Computed values

According to r²SCAN, SnHgAg₂S₂Se₂ [P1] has an average volume per atom of 26.4 Å³/atom. At the r²SCAN level, Hf3RhCo2 [Cmmm] shows an average volume per atom of 15.9 Å³/atom. According to CHGNet 0.3.0 (machine-learned potential), HgS [Pmn2₁] has an average volume per atom of 26.7 Å³/atom. As measured, HgS (F-43m) has a volume of 25.05 Å³/atom (diffraction). At the PET-MAD-S 1.6 (machine-learned potential) level, PbS2 [Pa-3] shows an average volume per atom of 27.6 Å³/atom. At the GGA-PBEsol level, Ca₄S₃ [R3̄m] shows an average volume per atom of 25.1 Å³/atom. At the MACE-MPA-0 (machine-learned potential) level, C14 Laves phase V₂Ta shows an average volume per atom of 15.2 Å³/atom. In the lab, V2Ta (Fd-3m) shows a volume of 15.29 Å³/atom (diffraction). At the GFN1-xTB (tight binding) level, Ga₃Al₃P₅As [P1] shows an average volume per atom of 22.0 Å³/atom. According to r²SCAN, ZrGe [Cmcm] has an average volume per atom of 18.8 Å³/atom.